Simulation summary

When TaN [P63mc] (at 8 GPa) is calculated with GGA-PBEsol, the volume per atom is 12 Å³/atom. As measured, TaN (P6/mmm) at ambient pressure has a volume of 11.28 Å³/atom (diffraction).